| compound | space group | method | cell volume per atom [Å³ per atom] | observed |
|---|---|---|---|---|
| monoclinic Ca2NiN2 | C2/m, No. 12 | r2SCAN meta-GGA | 15.1 | Ca2NiN2 (I4/mmm): volume 15.56 Å³/atom (297 K, diffraction) |
| monoclinic MnPt8Cu2 | C2/m, No. 12 | r2SCAN meta-GGA | 14.6 | - |